Crystal & Space group & System & Method & Remark & Mean atomic volume [A^3/atom] & observed \\
\hline
Ti3TaN & Pm-3m & - & PBEsol & - & 14.1 & - \\
Ba$_3$NF$_3$ & Pm$\bar{3}$m, no. 221 & - & r²SCAN+D3(BJ) & - & 23.7 & - \\
Ti$_3$MoGa$_2$ & P4/mmm, no. 123 & - & PBEsol & - & 15.4 & - \\
Rb$_2$PdAsP & P2$_1$/m, no. 11 & - & MACE-MPA-0 (machine-learned potential) & - & 30.8 & - \\
K2AuI & Fm-3m & - & rSCAN & - & 35.2 & - \\
Ni3In & I4/mmm & - & PET-OMat-S (machine-learned potential) & - & 13.0 & - \\
BaCN$_2$ & R$\bar{3}$m, no. 166 & - & SCAN+rVV10 & - & 20.1 & - \\
MgHgI$_2$ & P6$_3$/mmc, no. 194 & - & PET-OMAD-S (machine-learned potential) & - & 39.9 & - \\
In$_2$PAs & P3m1, no. 156 & - & optB86b-vdW & - & 27.5 & - \\
rocksalt ScSe & Fm$\bar{3}$m, no. 225 & - & PBEsol & - & 19.6 & volume 20.09 Å³/atom (diffraction) \\
In2Ga2Al3P7 & R3m & - & PBEsol & - & 21.7 & - \\
V$_3$W$_5$ & Im$\bar{3}$m, no. 229 & - & HSE12 & - & 14.7 & - \\
Ta3NiPt & Fmm2 & - & PBEsol & doubtful: it relaxed to a cell whose proportions differ from the given one's by over 8% & 15.7 & - \\
Sr$_2$CdO$_3$ & Immm, no. 71 & - & PBEsol & - & 15.4 & - \\
hcp Zn & - & starting from hexagonal close packing & LDA & - & 13.2 & volume 15.21 Å³/atom (diffraction) \\
A15 Mo$_3$Sn & - & biaxially strained by -1.6% in the (110) plane & HISS & - & 15.8 & - \\